PBE+D3(BJ) run on Ge1 S1 Se1 [No. 156], uniaxially strained by +2% along [11-20] finished: lattice constant a = 3.497 Å, lattice parameter c = 11.68 Å, density ρ = 4.862 g/cm3, mean nearest-neighbour distance = 2.482 Å, shortest center-to-vertex distance in the S coordination polyhedron = 2.423 Å, longest S–neighbour distance in the first coordination sphere = 2.468 Å; vs experiment: unstrained Ge1 S1 Se1 (α): density = 4 g/cm³
PBE+D3(BJ) run on Ag1 Au1 Br2 [No. 156], at p = 0.5 GPa finished: ΔV/V = -2.111 %
PBEsol run on Nb [Fm-3m] finished: DOS within ~0.2 eV of EF = 1.486 states/eV per atom, Fermi velocity averaged over the Fermi surface = 5.170 10⁵ m/s
GFN1-xTB (tight binding) run on C1 Si2 [No. 164] (remark: doubtful: it relaxed to a cell whose proportions differ from the given one's by over 8%) finished: elastic modulus C44 = 60.64 GPa
HSE06@PBE run on ordered Si2.5Ge0.5N4 [No. 6], +4.5% isotropic strain within the (001) plane finished: computed direct band gap = 4.896 eV
rSCAN run on Al2 B1 Ga3 N6 [No. 8], at p = 2 GPa finished: computed direct band gap = 3.683 eV
PET-OMat-S (machine-learned potential) run on Cd7 Pb1 [No. 123] finished: V/N = 24.4 Å3/atom
PET-MAD-S 1.6 (machine-learned potential) run on Hf3 Nb1 O8 [No. 115], +1.6% isotropic strain within the (110) plane finished: V/N = 11.2 Å3/atom
PBEsol run on CaZn2P2 [P-3m1], -1.5% biaxial strain in the (11-20) plane finished: electron band mass = 0.32 m_0
rVV10 run on Br1 Mn1 N1 [No. 187], at p = 3 GPa (remark: not the ground state) finished: net magnetization = 1.32 Bohr magnetons per atom
PBE+D4 run on Al5InN6 [P-3m1] finished: V/N = 8.9 Å3/atom
PBEsol run on H6 In1 O6 Y1 [No. 174] finished: static relative permittivity = 13.5
r²SCAN run on MoWO5 [Amm2] (remark: doubtful: it includes the strain energy of another functional's geometry) finished: formation enthalpy = -2.15 eV per atom
LDA run on MgZn4S5 [R3m], at 16 GPa finished: V/N = 16.7 Å3/atom
MACE-MPA-0+D3(BJ) (machine-learned potential) run on ordered As2S1.5Te1.5 [No. 160] finished: elastic modulus C11 = 52.55 GPa, elastic modulus C12 = 63.91 GPa, elastic modulus C13 = 22.80 GPa, elastic modulus C33 = 45.65 GPa, elastic modulus C44 = 7.89 GPa
PBEsol run on Ga2AlN3 [P3m1], at 9 GPa finished: ΔV/V = -4.164 %
PBEsol run on hexagonal Gd2O2S [P-3m1] finished: density ρ = 7.541 g/cm3, mean nearest-neighbour distance = 2.403 Å, lattice constant a = 3.820 Å, lattice parameter c = 6.596 Å, mean bond length between the Gd site and its 4 nearest neighbours = 2.288 Å; vs experiment: density = 7.3 g/cm³ (Tb-activated phosphor), a = 3.85, c = 6.668 Å (La2O3 type)
r²SCAN run on tantala [No. 55] (remark: doubtful: it includes the strain energy of another functional's geometry) finished: formation enthalpy = -3.00 eV per atom; vs experiment: Ta2O5 (β, orthorhombic): formation enthalpy = -2047.3 kJ/mol
r2SCAN+D3(BJ) run on ordered AlSe0.75S0.25 [No. 156] finished: density ρ = 3.253 g/cm3, mean nearest-neighbour distance = 2.407 Å, lattice constant a = 3.692 Å, lattice parameter c = 16.30 Å, mean bond length between the Al site and its 4 nearest neighbours = 2.449 Å
PBE+D3(BJ) run on Pt1 Te4 V1 [No. 10], under biaxial strain of -3% in the (001) plane, other dimensions fixed finished: mean nearest-neighbour distance = 2.665 Å, shortest center-to-vertex distance in the Te coordination polyhedron = 2.656 Å, longest Te–neighbour distance in the first coordination sphere = 2.726 Å
rVV10 run on Ge2 In2 O5 [No. 164] (remark: doubtful) finished: direction-averaged hole mass mh (harmonic mean) = 1.188 m_0
GFN1-xTB (tight binding) run on wurtzite GeC [P63mc] finished: V/N = 12.4 Å3/atom
rigid-ion Morse (force field) run on ordered Zr0.25Ti0.75O2 [No. 21], +0.8% isotropic strain within the (010) plane finished: strain energy Es = 1.574 meV/atom, avg. in-plane stress (+ = tension) = 2.575 GPa
HSE06@PBE run on ordered In0.5Ga0.5N [No. 160], +2.25% isotropic strain within the (0001) plane finished: computed direct band gap = 1.014 eV; vs experiment: In0.5Ga0.5N (alloy, wurtzite, P63mc): band gap = 1.75 eV (film, 295 K, optical absorption)